Task: estimate the r2SCAN+rVV10 result for NaPb2Se3 [Immm, orthorhombic].
Answer: modulus of elasticity in shear 20 GPa and Young's modulus 52 GPa

Q: What does r2SCAN give for the MnCoP2 (011) surface [Pmc21, orthorhombic]?
A: The surface energy per unit area is 1.2 J/m^2.

Task: estimate the r2SCAN result for MgHf3 [Pm-3m, cubic].
Answer: B0 93 GPa

Task: estimate the r2SCAN+rVV10 result for ScSbSe3 [Pnma, orthorhombic].
Answer: modulus of elasticity in shear 19 GPa and Young's modulus 49 GPa

In the lab, SiO2 (P3221) shows a volume of 12.57 Å³/atom (diffraction).
Task: estimate the r2SCAN result for siliceous ferrierite (silica) [Immm, orthorhombic].
Answer: volume per atom 19 Å3/atom

When Li2CN2 (I4/mmm) is measured, the volume is 11.78 Å³/atom (diffraction).
Q: What does r2SCAN give for lithium cyanamide [I4/mmm, tetragonal]?
A: The volume per atom is 12 Å3/atom.

Q: What does r2SCAN+rVV10 give for Rh2CuZn3 [Cmmm, orthorhombic]?
A: The formation energy per atom is -0.4 eV/atom.

Task: estimate the r2SCAN result for inverse perovskite Sc3AlC.
Answer: volume per atom 18 Å3/atom

Task: estimate the r2SCAN+rVV10 result for Ba2PdO3 [Immm].
Answer: crystallographic density Dx 6.87 g/cm^3, signed distance to the hull of all other phases (positive above) -67 meV atom⁻¹ and cohesive energy (E_coh) 5.15 eV/atom

Task: estimate the r2SCANh result for Ba7SnNb16O48 [Fmm2, orthorhombic].
Answer: computed electronic band gap Eg with SOC included 2.76 eV, crystallographic density Dx 5.54 g/cm^3 and signed distance to the hull of all other phases (positive above) 41 meV atom⁻¹

Q: What does r2SCAN give for OsRh36Sn23 [R3, rhombohedral]?
A: The formation energy per atom is -0.3 eV/atom.

Experiment gives AuSn2 (Pbca) a Young's modulus of 103 GPa (nanoindentation).
Task: estimate the r2SCAN result for epsilon-AuSn2.
Answer: modulus of elasticity in shear 25 GPa and Young's modulus 66 GPa

Q: What does r2SCAN+U give for Mg14Ga2O17 [Fmm2, orthorhombic]?
A: The volume per atom is 10 Å3/atom.

Q: What does r2SCAN give for RbGe3As3 [Pnma, orthorhombic]?
A: The volume per atom is 28 Å3/atom.

Task: estimate the r2SCAN+rVV10 result for Ca3PtSn3 [C2/m, monoclinic].
Answer: Wulff shape elongation 1.11, equilibrium morphology flatness 1.214, surface area fraction of the dominant form on the equilibrium crystal shape 31 %, ⟨γ⟩_Wulff 0.85 J/m^2, ΔEf (5 nm particle) -0.681 eV/atom and equilibrium morphology sphericity 0.91

As measured, ZrRuSi (P-62m) has a volume of 15.78 Å³/atom (diffraction).
Task: estimate the r2SCAN result for ZrRuSi [P-62m, hexagonal].
Answer: volume per atom 16 Å3/atom

Q: What does rev-vdW-DF2 give for Ne63F [Fm-3m, cubic]?
A: The volume per atom is 22 Å3/atom.

Q: What does r2SCAN+rVV10 give for chalcopyrite BeSnAs2?
A: The conduction-band effective mass is 0.32 m_0.

Q: What does r2SCAN give for the Li2SbF5 (010) surface [Cm, monoclinic]?
A: The surface energy per unit area is 0.4 J/m^2.

Q: What does HSE06 give for SrAl2Sb2O7 [R-3, rhombohedral]?
A: The computed minimum direct band gap is 4.76 eV and the computed electronic band gap Eg with SOC included is 4.44 eV.

Task: estimate the G0W0@r2SCAN result for calcium scandate [Fd-3m, cubic].
Answer: computed G0W0 band gap 6.58 eV

Q: What does the study of a defect (r2SCAN, against HSE06's band edges) give for Se in an interstitial position in pyrochlore-type scandium disilicate?
A: The ΔHf of the defect at EF = E_VBM + Eg/2 in its most favorable growth limit is 9.82 eV and the interstitial E_f at EF = Eg/2 (elemental chemical potential) is 9.82 eV.

Q: What does r2SCAN0 give for Bi11CrF36 [C2, monoclinic]?
A: The computed minimum direct band gap is 6.73 eV, the crystallographic density Dx is 8.12 g/cm^3 and the signed distance to the hull of all other phases (positive above) is 45 meV atom⁻¹.

Task: estimate the r2SCAN+rVV10 result for YIr2In7 [I4/mmm, tetragonal].
Answer: volume per atom 22 Å3/atom

Q: What does r2SCAN give for CuMgInTe3 [I-42d, tetragonal]?
A: The crystallographic density Dx is 5.15 g/cm^3, the signed distance to the hull of all other phases (positive above) is 15 meV atom⁻¹ and the cohesive energy (E_coh) is 3.05 eV/atom.

Task: estimate the r2SCAN result for CsZnF4 [P4/mmm, tetragonal].
Answer: B0 50 GPa

Task: estimate the r2SCAN+rVV10 result for Al2SnO5 [C2/c, monoclinic].
Answer: B0 218 GPa

Q: What does r2SCAN+rVV10 give for Hf2B3 [Cmcm, orthorhombic]?
A: The volume per atom is 11 Å3/atom.

Task: estimate the r2SCAN result for Pr2MgIr2 [Immm, orthorhombic].
Answer: crystallographic density Dx 10.11 g/cm^3, signed distance to the hull of all other phases (positive above) 0 meV atom⁻¹ and DOS(EF) 0.64 per eV per atom

Task: estimate the r2SCAN+U result for Ba3Ti4O9 [C2, monoclinic].
Answer: modulus of elasticity in shear 61 GPa and Young's modulus 158 GPa

Q: What does r2SCAN give for the SrCaMg(BO3)2 (001) surface [Cm, monoclinic]?
A: The surface energy per unit area is 0.7 J/m^2.

Q: What does r2SCAN give for Ge in dilute solid solution in Zr48GeSi15 [P1, triclinic]?
A: The solution energy E_sol of the solute is -2.49 eV, the dopant solution enthalpy ΔH_sol at the solid solubility limit is -0.07 eV, the solute misfit volume ΔV is 1.7 Å³ and the binding energy E_bind between a dopant atom and a vacancy is 0.00 eV.